compound & symmetry & system & functional & remark & result & lab value \\
\hline
TiWAl2Co2 & P-4m2 & - & PET-OMat-S (machine-learned potential) & - & formation energy -0.23 eV per atom & - \\
cubic lanthanum aluminate & Pm$\bar{3}$m, cubic & +1% biaxial strain parallel to (111) & RPBE+D3 & - & mean atomic volume 11.2 Å3/atom & unstrained LaAlO3 (Pm-3m): volume = 11.11 Å³/atom (diffraction) \\
CoNiGe$_{4}$ & R$\bar{3}$m, rhombohedral & -1% strain applied along the [0001] axis & DFT-LDA & - & mean atomic volume 14.3 Å3/atom & - \\
MgHf2Nb & Pmm2 & on the lattice of MgHf2Zr & DFT (PBEsol) & - & average nearest-neighbor distance 3.052 Å; avg. NN distance at the Nb site (12 neighbors) 3.112 Å & - \\
hafnium nitride bromide (HfNBr) & - & two-dimensional crystal & HSE06@PBE & - & calculated minimum vertical band gap 3.319 eV & - \\
Sn3CdO4 & Amm2 & - & DFT (PBE) & - & average DOS within approximately ±0.2 eV of the Fermi level 0.059 states/eV per atom & - \\
wurtzite gallium arsenide & - & +1.2% biaxial strain parallel to (0001) & GFN1-xTB (tight binding) & without LO-TO splitting & highest Γ-point phonon frequency 208 1/cm & GaAs (P63mc): highest zone-centre phonon = 267 cm⁻¹ (nanostructure, Raman scattering at room temperature) \\
CaTa2O6 & P42/mnm & +0.8% biaxial strain in the (100) plane & revPBE & - & calculated minimum vertical band gap 2.541 eV & - \\